Q: What does r2SCAN give for an Y3NiCu2Al3(10-10) slab [#189] (12.0-Å-thick slab)?
A: The γ_surf is 1.49 J m-2.

Q: What does HSE06 give for a (100) slab of HgTlCl (ca. 9 Å thick, in the ordered crystal's own setting)?
A: The ionization potential is 5.18 eV.

Task: estimate the HSE06 result for a Co2Ag3Cu(11-20) slab [#156] (4.0-Å-thick slab).
Answer: magnetization M 0.71 μB/atom

Q: What does GAM give for a (110) slab of PtAg3Zn4 (about 8 Å thick, with copper in place of the outermost silver)?
A: The electronic density of states near the Fermi level (within about 0.2 eV) is 0.309 states/eV per atom.

Task: estimate the r²SCANh result for Bi_Ta (next to 4 N and 2 O) in γ-TaNO (substituted fraction x = 1/16).
Answer: computed widest band gap in the vicinity of the Fermi level 2.372 eV and computed energy gap between occupied and unoccupied states 2.372 eV
Measurements on undoped TaNO (C2/m) find a band gap of 2.03 eV (powder, optical).

Q: What does r2SCAN give for a Ni3Sn2Sb(110) slab [#63] (11.8-Å-thick slab)?
A: The electronic density of states near the Fermi level (within about 0.2 eV) is 0.548 states/eV per atom.

Task: estimate the HSE06 result for Pb_Sn in PtPd9Sn2 [#123] (substituted fraction x = 1/8) (remark: doubtful: it includes the strain energy of another functional's geometry).
Answer: substitution energy E_sub 0.90 eV

Q: What does r²SCAN+D3(BJ) give for a Mg4CuZn(100) slab [#97] (13.1-Å-thick slab)?
A: The γ_surf is 1.26 J m-2.

Q: What does HISS give for the (110) surface of Nb2FePd [P4/mmm] (6.0 Å film) (remark: doubtful: it includes the strain energy of another functional's geometry)?
A: The γ_surf is 2.30 J m-2.

Q: What does r2SCAN give for NaLiTiTeO6 [#146] (remark: doubtful)?
A: The electron band mass is 1.19 m_e.

Task: estimate the HSE06 result for a NiBi3(010) slab [#62] (8.2-Å-thick slab).
Answer: electronic density of states near the Fermi level (within about 0.2 eV) 0.313 states/eV per atom

Task: estimate the r2SCAN result for a Ti4ZnGeC2(11-20) slab [#187] (6.1-Å-thick slab).
Answer: electronic density of states near the Fermi level (within about 0.2 eV) 0.676 states/eV per atom

Q: What does PBEsol give for Ir_Co (site 3 of 3) in Mn3Co5Ni2 [#123] (10% Ir-doped) (remark: not the ground state)?
A: The cell length a is 2.457 Å, the c is 17.52 Å, the ⟨dNN⟩ (dopant site, 12-fold coordination) is 2.494 Å and the change in cell volume per atom is 2.254 %.

Task: estimate the optB88-vdW result for Ta_Ca (site 2 of 2) in CaPd3Si2 [#44] (substituted fraction x = 1/6).
Answer: electronic density of states near the Fermi level (within about 0.4 eV) 0.449 states/eV per atom

Q: What does r2SCAN give for Ir4Ni5 [#139]?
A: The computed Eg is 0.00 eV.

Q: What does MACE-MPA-0+D3(BJ) (machine-learned potential) give for the (100) surface of RbAgO2 [Cmcm] (7.0 Å film)?
A: The γ_surf is 0.37 J m-2.

Task: estimate the r²SCAN-L result for a neutral Mo-on-V antisite in Ta2V3Mo [R-3m] (24-atom cell).
Answer: electronic density of states near the Fermi level (within about 0.4 eV) 0.591 states/eV per atom

Task: estimate the optPBE-vdW result for Cu_In^{0} (14-fold site) in TiCu5In2 [#123] (32-site supercell, all Δμ = 0 relative to the elemental phases) (remark: doubtful: it includes the strain energy of another functional's geometry).
Answer: formation enthalpy -0.08 eV

Task: estimate the r2SCAN result for As_Ti (site 2 of 2) in Ni3Ti-type TiPd3 (substituted fraction x = 1/12).
Answer: electronic density of states near the Fermi level (within about 0.4 eV) 0.387 states/eV per atom

Q: What does PBEsol give for Sc6Cu5Zn [#65]?
A: The electronic density of states near the Fermi level (within about 0.4 eV) is 0.825 states/eV per atom, the shear modulus (VRH average) is 44.66 GPa, the Hill-averaged Young's modulus is 116.0 GPa, the Poisson's ratio (Hill) is 0.298, the isotropic aggregate VP is 5.369 km s⁻¹ and the polycrystalline transverse sound velocity is 2.879 km s⁻¹.

Task: estimate the r2SCAN result for Pt_In^{0} in Pt6CuIn [#123] (cell size N_atoms = 32).
Answer: average outward displacement of the defect's nearest neighbors -0.021 Å and largest host-atom relaxation distance 0.024 Å

Q: What does r2SCAN give for a neutral Ge vacancy (next to 1 C) in Ge3Si8C [Cm] (36-atom cell) (remark: doubtful: the result may have an error that comes from the set-up or the analysis)?
A: The average outward displacement of the defect's nearest neighbors is 0.435 Å.

Q: What does HSE06 give for AuCoO2 [R-3m]?
A: The computed Eg is 1.38 eV.

Q: What does PBEsol give for a WCo2Ni(100) slab [#119] (3.5-Å-thick slab)?
A: The γ_surf is 3.23 J m-2.